CoCu2In (space group P4/mmm), on the lattice of PdCu2In
functional: HSEsol
computed E_g: 0.00 eV

PbZn4SSe4 (space group R3m)
functional: GW (G₀W₀@PBE)
computed E_g: 0.97 eV

CuAu-ordered In0.5Ga0.5P (space group P-4m2, #115), -0.5% [001] uniaxial strain
functional: HSE06 hybrid DFT
computed E_g: 1.82 eV
measured: unstrained In0.5Ga0.5P (alloy): band gap = 1.99 eV (13 K, direct)

CaCo2SiSb (space group I4mm, #107), biaxially strained by +1.2% in the (001) plane
functional: DFT-LDA
computed E_g: 0.00 eV

TaAu4 (space group C2/m, #12), keeping the VAu4 lattice
functional: HSE06 hybrid DFT
computed E_g: 0.00 eV

TiZr2Zn3 (space group P4/mmm)
functional: HISS
computed E_g: 0.00 eV

Y3InO (space group Pm-3m, #221)
functional: WC
computed E_g: 0.00 eV

O3-LiCrO2
functional: optB86b-vdW
computed E_g: 0.90 eV

ZrS3 (space group P21/m), -3.6% biaxial strain in the (001) plane, other dimensions held
functional: r²SCAN+rVV10
computed E_g: 0.90 eV
measured: unstrained ZrS3 (ZrSe3 type, P21/m): optical gap = 2.2 eV (optical absorption)

MgLu3O (space group R-3m, #166), keeping the MgGd3O lattice
functional: OFR2
computed E_g: 0.00 eV

TiGeO4 (space group I41/a)
functional: HSE06 hybrid DFT
computed E_g: 4.37 eV

CaMoO4 (space group P2/c, #13)
functional: evGW0@PBEsol
computed E_g: 5.25 eV
measured: CaMoO4 (tetragonal scheelite, I41/a): band gap = 4.5 eV (single crystal, optical absorption)

ordered Cd0.4Hg0.4Zn0.2S (space group R3m, #160)
functional: HSE06 hybrid DFT
computed E_g: 1.16 eV

LuHgOS (space group Cmme, #67)
functional: r²SCAN+D3(BJ)
computed E_g: 0.00 eV

Cd2ZnTe3 (space group Cmc21, #36)
functional: DD-RSH-CAM
computed E_g: 2.01 eV

Au3VSe4 (space group P-43m, #215), biaxially strained by +0.75% in the (110) plane
functional: DSH
computed E_g: 1.53 eV

sinoite (Si2N2O)
functional: DFT-LDA
computed E_g: 4.97 eV

CaTl2I4 (space group C2/m, #12), external pressure of 3 GPa
functional: HSE06 hybrid DFT
computed E_g: 3.16 eV

Cs2RbAuC4N4 (space group Cc, #9)
functional: r2SCAN meta-GGA
computed E_g: 4.53 eV

HfRuTi2N2 (space group Pm, #6)
functional: WC
computed E_g: 0.00 eV

WVC2 (space group P31m, #157)
functional: HSE06 hybrid DFT
computed E_g: 0.00 eV

Cu2AlBS4 (space group I-4, #82), +1.6% biaxial strain in (001), no Poisson relaxation
functional: HISS
computed E_g: 3.52 eV

Pd3PtSn4 (space group Pm, #6)
functional: HSE12s+SOC
computed E_g: 0.00 eV

Ag2CdGeTe4 (space group I-42m, #121)
functional: HSE06 hybrid DFT
computed E_g: 0.56 eV

TaTi2N3 (space group P63mc, #186)
functional: vdW-DF-cx
computed E_g: 0.00 eV

Mg2LaHgP3 (space group P63/mmc), +1.2% uniaxial strain along [11-20]
functional: HSE06 hybrid DFT
computed E_g: 0.50 eV

NbAu4 (space group I4/m, #87), -0.8% [001] uniaxial strain
functional: WC
computed E_g: 0.00 eV

HfPbO4 (space group I-4m2, #119)
functional: HSE06 hybrid DFT
computed E_g: 2.68 eV

ZrTa2C (space group Cmmm, #65), biaxially strained by +1% in the (001) plane
functional: HISS
computed E_g: 0.00 eV

Cu2SiSeS3 (space group P1, #1)
functional: HSE06 hybrid DFT
computed E_g: 0.00 eV

W2MoSi2C5 (space group P3m1, #156)
functional: HSE06 hybrid DFT
computed E_g: 0.00 eV

Pb6SSe3Te2 (space group C2/m, #12)
functional: r²SCAN+rVV10
computed E_g: 0.66 eV